cesium barium zirconium sulfide (Cs2BaZrS4) [P-3m1, #164]; DFT (PBE); density of states within about 0.2 eV of the Fermi level 1.009 states/eV per atom
Sr2AlMnO5F [Pmmm]; DFT (PBEsol) (remark: not the ground state); energy of formation -2.8 eV per atom
tin bromide (SnBr2) [Pnma, #62]; rev-vdW-DF2; volume 31 Å³ per atom
Sc2SSe2, free-standing 2D crystal; PET-OMat-S (machine-learned potential); energy of formation -1.7 eV per atom
Zn6SSe5 [P3m1, #156]; PET-MAD-S 1.6 (machine-learned potential); energy of formation -0.9 eV per atom
Y-Hf-Zr compound YHf2Zr [P-6m2, #187]; DFT (PBEsol); volume 24 Å³ per atom
lonsdaleite (C) [P6_3/mmc, #194]; DFT (PBE); lattice constant a 2.513 Å; lattice constant c 4.182 Å; density 3.488 g/cm³; mean distance to the nearest neighbour 1.543 Å; shortest distance from C to its first shell of neighbours 1.543 Å; longest distance from C to its first shell of neighbours 1.566 Å [lab value: a = 2.518, c = 4.183 Å (polycrystal, XRD Rietveld refinement); C (hex, P63/mmc): density 2.26 g/cm³]
ordered Ga0.5Al0.5Bi [Cm, #8]; MACE-MPA-0 (machine-learned potential); bulk modulus 44 GPa